Simulation summary

When orthorhombic BaCu₃O₄ in Cmmm, #65 (-1.5% uniaxial strain along [100]) is calculated with hybrid DFT (HSE06) (remark: doubtful), the net spin moment is 0.12 μB/atom.
We ran DFT (r2SCAN) on trigonal Ag₂Cr₂TiSe₆ in P-31m, #162 and found that its net spin moment is 0.55 μB/atom.
We ran SCAN+rVV10 on AuCuFe2O4 in P-6m2 and found that its net spin moment is 1.23 μB/atom.
When GdAgSe2 in I41md (at 6 GPa) is calculated with PBEsol+SOC, the net spin moment is 1.74 μB/atom.
When rhombohedral CrNbO₃ in R-3, #148 is calculated with rMS-RPBEl, the net spin moment is 0.42 μB/atom.
We ran TASK on RbCrSe2 in R-3m (spins parallel) and found that its net spin moment is 0.75 μB/atom.
When tetragonal SRO in I4/mcm, #140 (at 1.5 GPa) is calculated with hybrid DFT (HSE06), the net spin moment is 0.40 μB/atom. In experiments on SrRuO3 (orthorhombic distorted perovskite (GdFeO3 type), Pnma) at ambient pressure, the saturation moment per atom is 0.28 μB (high-field magnetization).
We ran r2SCAN+rVV10 on tetragonal Nb₃Co in P4/mmm, #123 (on the lattice of Nb3Ru) and found that its net spin moment is 0.31 μB/atom.
We ran hybrid DFT (HSE06) on monoclinic Co₂Pd₂Ni₃ in Cm, #8 (remark: doubtful: the cell isn't fully relaxed) and found that its net spin moment is 1.09 μB/atom.
We ran DFT-PBEsol on trigonal Sr₂CoZnO₂S₂ in P3m1, #156 (on the lattice of Sr2CoZnO2Se2) and found that its net spin moment is 0.38 μB/atom.
We ran DFT-PBEsol on CeMgPO in R-3m and found that its net spin moment is 0.25 μB/atom.
When cubic Ra₂LaOsO₆ in Fm-3m, #225 (+3% biaxial strain in the (001) plane) is calculated with MS1, the net spin moment is 0.30 μB/atom.
We ran DFT-PBEsol on Gd2MoO2 in I4/mmm (+1% uniaxial strain along [001]) and found that its net spin moment is 3.56 μB/atom.
When tetragonal Sc₄RuCo in P4/mmm, #123 is calculated with DFT (LDA), the net spin moment is 0.04 μB/atom.
We ran hybrid DFT (HSE06) on FeCo2Ni in I-4m2 (-1.6% biaxial strain in the (001) plane) and found that its net spin moment is 1.83 μB/atom.
We ran hybrid DFT (HSE06) on monoclinic Fe₃Pd₈ in C2/m, #12 and found that its net spin moment is 1.14 μB/atom.
We ran DFT (r2SCAN) on hexagonal ErCuGe in P6₃/mmc, #194 and found that its net spin moment is 0.97 μB/atom.
When Cr2BiTe6 in P-31m is calculated with r2SCAN+rVV10, the net spin moment is 0.54 μB/atom.
We ran DFT-PBEsol on orthorhombic Fe₅Ni₄Si₃ in Imm2, #44 (Imm2 order with 67% unlike pairs) and found that its net spin moment is 1.01 μB/atom.
We ran hybrid DFT (HSE06) on tetragonal NpCuPO in P4/nmm, #129 (+2.4% uniaxial strain along [001], other dimensions held) and found that its net spin moment is 0.75 μB/atom.
When orthorhombic MnPt₄Cu₃ in Pmmm, #47 is calculated with DFT (LDA), the net spin moment is 0.49 μB/atom.
We ran SOGGA on orthorhombic Mn₂NiPdAl₄ in Pmmm, #47 and found that its net spin moment is 0.50 μB/atom.
When monoclinic GeCu₂O₄ in C2/c, #15 (-1.5% biaxial strain in the (110) plane, other dimensions held) is calculated with hybrid DFT (HSE06), the net spin moment is 0.00 μB/atom.
When FePtSe in P-3m1 is calculated with SOGGA, the net spin moment is 0.85 μB/atom.